NiCu6 [C2/m], (100) slab, slab thickness = 4.1 Å by LDA -> density of states within about 0.2 eV of the Fermi level 0.479 states/eV per atom
Ti2BC, (100) film, ~9 Å thick, indexed on the ordered crystal's axes, outermost Ti replaced by Mn by r2SCAN -> density of states within about 0.2 eV of the Fermi level 0.576 states/eV per atom
rock-salt TiN [Fm-3m] by r2SCAN -> density of states within about 0.2 eV of the Fermi level 0.399 states/eV per atom, mean Fermi velocity 7.429 10⁵ m/s
CaGa2, (10-10) film, about 8 Å thick, with Sn for the outermost Ga by r2SCAN (remark: doubtful) -> density of states within about 0.2 eV of the Fermi level 0.491 states/eV per atom
ordered W0.5Mo0.5Si2 [I41/amd], (001) slab, slab thickness = 7.8 Å by PBEsol -> density of states within about 0.2 eV of the Fermi level 0.503 states/eV per atom
L12 Fe3Ge, (111) slab, slab thickness = 8.4 Å by r2SCAN -> density of states within about 0.2 eV of the Fermi level 0.716 states/eV per atom, spin polarisation near the Fermi level -34.33 %, largest spin moment on one atom 2.792 μB
Ca2P [R-3m], (10-11) slab, slab thickness = 14.2 Å by PBEsol -> density of states within about 0.2 eV of the Fermi level 0.550 states/eV per atom
CsMnP [P4/nmm] by PBEsol -> density of states within about 0.2 eV of the Fermi level 0.869 states/eV per atom, spin polarisation near the Fermi level -51.82 %, largest spin moment on one atom 1.634 μB [experiment: ordered moment = 3.55 μB (powder, for Mn, 5 K, neutron diffraction)]